Within HSE06, foordite SnNb₂O₆ (biaxially strained by +4.5% in the (001) plane, cell otherwise fixed) is found to have a calculated electronic band gap of 2.88 eV. In the lab, unstrained SnNb2O6 (C2/c) shows a band gap of 2.4 eV. Nb₇W [I4/mmm] was studied in HSE06, where its DOS within ~0.2 eV of E_F equals 1.006 states/eV per atom, its elastic stiffness c13 equals 146.9 GPa, its elastic stiffness c33 equals 304.5 GPa, its Poisson's ratio from the Hill-averaged bulk and shear moduli equals 0.428, its aggregate compressional wave velocity V_P equals 4.904 km/s and its transverse acoustic velocity v_T in polycrystalline form equals 1.743 km/s. Within r²SCAN+D3(BJ), cubic InN (applied [110]–[001] shear of +4.5%) is found to have a strain energy of 8.182 meV atom⁻¹ and a tangential stress of 3.793 GPa. CsCl-type PdCu was studied in PET-OMAD-S (machine-learned potential), where its average volume per atom equals 13.0 A^3/atom. In experiments on it, the volume is 13.34 Å³/atom (diffraction). Within rVV10, C₄H₆N₆Se₃ [C2/c] is found to have a lowest zone-centre optic mode frequency (negative when imaginary) of 34.18 1/cm. Sn₂SiGeO₈ [I4̄m2] was studied in r2SCAN, where its Θ_D (elastic) equals 583.8 K. Ta₃NiGe₂Si₂ [Pmm2] was studied in MACE-MPA-0 (machine-learned potential) (remark: doubtful: it relaxed to a cell whose proportions differ from the given one's by over 8%), where its arithmetic mean of the Voigt and Reuss shear moduli equals 47.29 GPa, its Hill Young's modulus E_H equals 129.9 GPa, its Poisson's ratio from the Hill-averaged bulk and shear moduli equals 0.373, its aggregate compressional wave velocity V_P equals 4.653 km/s, its transverse acoustic velocity v_T in polycrystalline form equals 2.092 km/s and its Θ_D (elastic) equals 282.2 K. Within PBEsol, K₂SI₃Br₃ [Fmm2] is found to have a calculated electronic band gap of 0.39 eV. C₄H₂₄Cl₂N₈NiO₈Te₄ [P1̄] was studied in rVV10, where its magnetic moment equals 0.03 Bohr magnetons per atom. Within r2SCAN, CrPd₅Te [P4/mmm] (pressure: 8 GPa) is found to have a ΔV/V of -4.799 %. Within HSE06, PuCo2Si2 [Fmmm] (+2.25% uniaxial strain along [100]) is found to have a DOS within ~0.4 eV of E_F of 0.263 states/eV per atom and a largest on-site spin moment of 4.717 μB. Within PBEsol, Y₄HfNi₅ [P4/mmm] is found to have a DOS within ~0.2 eV of E_F of 0.740 states/eV per atom. Within PBEsol, MgSiB₄ [Immm] is found to have a DOS within ~0.4 eV of E_F of 0.154 states/eV per atom and a relative energy E_rel (reference: P6/mmm ordering) of -12.69 meV atom⁻¹. Zr₂CoSi₃ [P6₃/mmc] was studied in SevenNet-0 (machine-learned potential) (remark: without LO-TO splitting), where its highest-frequency Γ mode without LO–TO splitting equals 381 1/cm. Within PET-OMat-S (machine-learned potential), Cs₂PtBi₂ [Cmcm] (remark: without LO-TO splitting) is found to have a highest-frequency Γ mode without LO–TO splitting of 170 1/cm. C₄H₂₀Cl₆Ir₂O₆ [P1̄] (ε_biax = -1.6% in the (001) plane) was studied in r²SCAN+D3(BJ)-ATM (remark: doubtful), where its directional harmonic mean hole mass ⟨1/m_h*⟩⁻¹ equals 7.985 m0. Within MN12-SX, AsSe [C2/c] (pressure: 4.5 GPa) is found to have a calculated electronic band gap of 1.46 eV. As measured, AsSe (amorphous) at ambient pressure has an optical gap of 1.55 eV (298 K, photon energy where absorption coefficient is about 8 cm-1, optical transmission). Ni₅Au [P4/mmm] was studied in vdW-DF-cx, where its average volume per atom equals 11.8 A^3/atom. Sr₃CoBi₂O₉ [P3̄m1] was studied in r2SCAN, where its calculated electronic band gap equals 0.00 eV. KInCl₃ [R3̄] was studied in N12, where its directional harmonic mean hole mass ⟨1/m_h*⟩⁻¹ equals 1.608 m0, its arithmetic mean of the Voigt and Reuss shear moduli equals 4.67 GPa, its Hill Young's modulus E_H equals 12.76 GPa, its elastic stiffness c11 equals 24.51 GPa and its elastic stiffness c12 equals 15.69 GPa. Y₂SiCrO₈ [I4̄] was studied in MACE-MPA-0 (machine-learned potential), where its bulk modulus K equals 143 GPa. Within PBEsol, CaMg₅InGa [C2/c] (remark: without LO-TO splitting) is found to have a highest-frequency Γ mode without LO–TO splitting of 271 1/cm. MgMnCoPt [F4̄3m] was studied in HSE06, where its elastic stiffness c44 equals 64.04 GPa, its largest on-site spin moment equals 4.295 μB, its Poisson's ratio from the Hill-averaged bulk and shear moduli equals 0.320, its aggregate compressional wave velocity V_P equals 4.048 km/s, its transverse acoustic velocity v_T in polycrystalline form equals 2.082 km/s and its Θ_D (elastic) equals 279.9 K. SrTeO₃ [P2₁/c] was studied in MS2 (remark: doubtful: it includes the strain energy of another functional's geometry), where its ΔH_f equals -2.12 eV per atom.